Calculated properties

Ge2SbGaTe5 (P3m1) by AM05 (remark: doubtful: it includes the strain energy of another functional's geometry) => formation energy -0.12 eV per atom
CrPSe4, sheet, on the lattice of CrPS4 by DFT (PBE) => CBM depth below vacuum 4.76 eV
GeZnSi2O6 (R3, no. 146) by SevenNet-l3i5 (machine-learned potential) (remark: doubtful: it relaxed to a cell whose proportions differ from the given one's by over 8%) => formation energy -2.05 eV per atom
GeSi5 (I-4m2), -2.25% biaxial strain in the (001) plane by r2SCAN meta-GGA => calculated band gap 0.48 eV
glaserite-type MgBaNa2P2O8 (P-3m1, no. 164) by DFT (PBEsol) => a-axis lattice constant 5.323 Å, c-axis length 6.927 Å, density ρ 3.884 g/cm3, ⟨d_NN⟩ 1.781 Å; vs measured: a = 5.305, c = 6.986 Å (X-ray diffraction)
TiSSe, ultrathin sheet by SevenNet-0 (machine-learned potential) => frequency of the lowest Γ-point optical mode (negative values denote imaginary frequencies) 109.0 cm⁻¹
NiAs-type NbS (P63/mmc), +3% biaxial strain in the (0001) plane, other dimensions held by r2SCAN meta-GGA => ⟨d_NN⟩ 2.566 Å, distance from niobium to the closest atom in its first coordination shell 2.566 Å, maximum first-shell Nb–neighbour separation r_max 2.566 Å
InScYN3 (P3m1, no. 156), -3% strain along the [0001] axis, no transverse cell relaxation by DFT-LDA => conduction-band effective mass 0.48 m0
AlGaInP3 (Cm, no. 8), +1.6% equibiaxial strain in (100), other strain components zero by DFT (PBEsol) => directionally averaged hole effective mass (harmonic mean) 0.237 m0, ΔE vs. the undeformed cell 6.201 meV/atom, avg. in-plane stress (+ = tension) 2.836 GPa
LiInO (P4222, no. 93) by DFT (PBE) => volume per atom 17.3 A^3/atom
Ge2SnTiO6 (P4mm) by DFT (PBE) => calculated lowest direct band-gap energy E_dir 2.532 eV
Zr2PbBaO6 (Amm2, no. 38), (001) in-plane biaxial strain of +1.5% by AM05 => conduction-band effective mass 0.80 m0